Computed values

When zinc germanium nitride [Pca21] is calculated with HSE06 hybrid DFT, the calculated band-gap energy is 3.1 eV. As measured, ZnGeN2 (Pna21) has a band gap of 3.2 eV (powder, diffuse reflectance at room temperature). We ran DD-r2SCANH with spin-orbit coupling on LiMoAsO4F2 [P21212] and found that its calculated band-gap energy is 4.8 eV. When YNbN2 [R-3m] is calculated with HSE06 hybrid DFT, the calculated band-gap energy is 0.0 eV. When K4Cu3O2(BO3) [P21/m] is calculated with r2SCAN+U, the calculated band-gap energy is 2.0 eV.